{"compound": "Ag2GeS3(010)", "space_group": "Cc", "system": "18.1-Å-thick slab", "method": "rev-vdW-DF2", "calculated smallest direct gap [eV]": 0.874, "expt.": "bulk Ag2GeS3 (Cmc21): smallest direct gap = 2.13 eV (powder, UV-vis diffuse reflectance)"}
{"compound": "Ba2P7Br", "space_group": "P21/m", "method": "PBE0", "calculated widest gap near the Fermi level [eV]": 3.174, "calculated gap between filled and empty levels [eV]": 3.174}
{"compound": "V9Zn2Si16", "space_group": "C2", "system": "intermediate pair", "method": "HSE", "remark": "doubtful: it includes the strain energy of another functional's geometry", "interaction energy of the pair (negative for attraction) [eV]": 0.097}
{"compound": "NbIn", "space_group": "I4/mmm", "system": "lead replacing indium, 1 of 12 replaced", "method": "r²SCAN+SOC", "remark": "doubtful: the cells may differ in a second way, such as a distortion that only some of them made, so their differences needn't come from the stated change", "density of states within about 0.4 eV of the Fermi level [states/eV per atom]": 0.552}
{"compound": "tetragonal SrTiO3", "space_group": "I4/mcm", "system": "hydrogen replacing oxygen (6-fold site), 1 of 24 replaced", "method": "MS0", "remark": "doubtful: the moment doesn't fit the electron count, so bands are partly filled on this k-mesh", "net spin moment of the cell [μB]": 0.648, "largest spin moment on one atom [μB]": 0.116}
{"compound": "SrCuO6I(11-20)", "space_group": "P312", "system": "10.3-Å-thick slab", "method": "GGA-PBEsol", "magnetic moment [μB/atom]": 0.06}
{"compound": "SrPtGa3", "space_group": "I4mm", "system": "(100) surface, 8.7 Å film", "method": "r²SCAN+SOC", "remark": "doubtful: it includes the strain energy of another functional's geometry", "surface energy [J/m2]": 0.96}
{"compound": "Hf3TaSe8", "space_group": "P-3m1", "system": "neutral vacant selenium site (site 3 of 4), 36 atoms/cell", "method": "r²SCAN+D3(BJ)", "mean outward shift of the defect site's first shell of neighbours [Å]": 0.294, "largest shift of a host atom [Å]": 0.316}